Computed values

When the (010) surface of VB4 (Immm) is calculated with r2SCAN meta-GGA, the work function is 5.39 eV.

When RbK3O (No. 51) is calculated with DFT (PBEsol), the net magnetic moment is 0.00 μB/atom.

We ran r2SCAN+D4 on Hf$_{2}$Zr$_{2}$C$_{3}$Cl$_{2}$ (R$\bar{3}$m) and found that its bulk modulus is 75 GPa.

When the (111) CoIr$_{2}$S$_{4}$ surface (Fd$\bar{3}$m) is calculated with r2SCAN+rVV10, the surface energy is 1.67 J/m2.

We ran r2SCAN, Reuss's bound at 300 K on Al$_{4}$B$_{6}$O$_{15}$ (R3) and found that its Reuss bulk modulus at 300 K by r2SCAN is 100.4 GPa.

We ran HSE06 hybrid DFT on BiTiSbO6 (P312) and found that its theoretical least direct gap is 3.09 eV.

When the (010) surface of TaRe5Te8 (P1) is calculated with r2SCAN+rVV10, the surface energy is 0.39 J/m2.

We ran r2SCAN meta-GGA on the (11$\bar{2}$3) Ba$_{3}$Hf$_{2}$TiS$_{9}$ surface (P6$_{3}$/mmc) and found that its surface energy is 0.58 J/m2.

We ran HSE06+D3, of the electrons alone, at long wavelengths on AuSiAs (R3m) and found that its birefringence is 0.195 and its refractive index is 3.310.

When rhombohedral BiFeO3 (R3c) is calculated with HSE06, on the structure from r2SCAN+U, of the electrons alone, at long wavelengths, the refractive index in HSE06 is 2.513 and the birefringence in HSE06 is 0.123. Experimentally, BiFeO3 (R3c) has a size of the birefringence of 0.34 (at 550 nm, optically negative, 297 K, retardation measured on an oblique cut). Experimentally, BiFeO3 (R3c) has a refractive index of 2.6 (film, at 635 nm, approximate, on quartz, grown at 700 °C, transmission).

When Cu$_{9}$Au$_{5}$ (R$\bar{3}$m) is calculated with r2SCAN meta-GGA, the root-mean-square Fermi velocity is 8.66 10⁵ m/s, the plasma frequency along a is 6.99 eV, the plasma frequency along b is 6.99 eV and the plasma frequency along c is 6.37 eV.

When HgS (Pnma) is calculated with HSE06 hybrid DFT, the theoretical band gap is 2.51 eV. As measured, HgS (α (trigonal)) has a band gap of 2.0 eV.

We ran r2SCAN+rVV10 on HgZnSe$_{2}$ (I$\bar{4}$2d) and found that its formation energy is -0.52 eV/atom.

When ZrMo$_{2}$O$_{8}$ (P$\bar{3}$1c) (wavelength: 213, thickness: 1000, diameter: 30, bias: 2, gap: HSE06, bands: semilocal) is calculated with AMSET (on r2SCAN's bands), the mobility of electrons in the photodiode is 22.6 cm²/(V s) and the mobility of holes in the photodiode is 2.6 cm²/(V s).

When the (331) surface of Sr2TiMoO6 (Fm-3m) is calculated with r2SCAN meta-GGA, the surface energy is 1.57 J/m2.

We ran HSE06+D3 on Sn(BF$_{4}$)$_{2}$ (Fm$\bar{3}$m) and found that its theoretical least direct gap is 7.43 eV, its density is 2.63 g/cm³ and its energy above competing phases is -11 meV/atom.

When Li$_{2}$Mg$_{3}$Ge$_{2}$Te$_{6}$ (R$\bar{3}$m) is calculated with HSE06 hybrid DFT, the theoretical band gap is 1.56 eV.

We ran r2SCAN meta-GGA on Ta$_{2}$GaC MAX phase and found that its formation energy is -0.58 eV/atom.

We ran HSE06 hybrid DFT on InAl$_{3}$N$_{4}$ (P6$_{3}$mc) and found that its volume is 11.5 Å³/atom.

When La2O (P4/mmm) is calculated with phonons alone in r2SCAN, at 300 K, the mean free path of electrons at 300 K in r2SCAN, with any correction for spin-orbit coupling is 1.9 nm and the phonon-limited resistivity at 300 K in r2SCAN, with any correction for spin-orbit coupling is 57.24 μΩ cm.

When Ba2SrIr2O9 (Cm) is calculated with HSE06 hybrid DFT, the theoretical band gap is 2.18 eV.

We ran G₀W₀@r2SCAN, with spin-orbit coupling where it matters, averaged at 300 K, over all directions on Hf$_{3}$Te$_{2}$Se$_{4}$ (P31m) (start: r²SCAN, carriers: electrons) and found that its mean electron mass by G0W0 is 0.51 mₑ.

We ran DFT (PBEsol) on Sc$_{2}$Nb$_{2}$AlC$_{3}$ (P6$_{3}$/mmc) and found that its formation energy is -0.65 eV/atom.

When the (10$\bar{1}$4) NdNiAl$_{4}$Ge$_{2}$ surface (R$\bar{3}$m) (without spin polarization) is calculated with r2SCAN meta-GGA, the work function is 4.05 eV.